Computed values

When CaMn₂Si₂ [I4/mmm] is calculated with PBE, the maximum local moment m_max is 1.99 μB, the magnetization is 0.00 T, the magnitude of the spin polarisation P at the Fermi energy is 0.0 % and the E(lowest non-FM order) − E(FM) is -17 meV per magnetic atom.
We ran HSE06 on CrMoO₃ [R3̄] and found that its atomic volume is 10.4 A^3/atom.
Experiment gives Co2MnAl (Fm-3m) a saturation moment per atom of 1.002 μB (polycrystal, 4.2 K, magnetisation at 70 kOe). When full-Heusler Co₂MnAl is calculated with r2SCAN, the magnetization M is 1.03 μB per atom.
We ran PBE on Co5Si2 [R-3m] and found that its atomic volume is 10.8 A^3/atom.